Simulation summary

Formula; Symmetry; Case; Theory; Mean atomic volume [Å³ per atom]; measured
AgMg14Sb; P-6m2; +1% uniaxial strain along [0001]; PBEsol; 21.9; -
hcp Ag; P63/mmc; -; PET-MAD-S 1.6 (machine-learned potential); 17.5; volume = 17.81 Å³/atom (diffraction)
NiSnNb2O8; C2/m; +1% biaxial strain in the (001) plane; PBE; 14.2; -
Au2CoCu3; P2/m; +0.5% biaxial strain in the (001) plane; PET-OMat-S (machine-learned potential); 13.9; -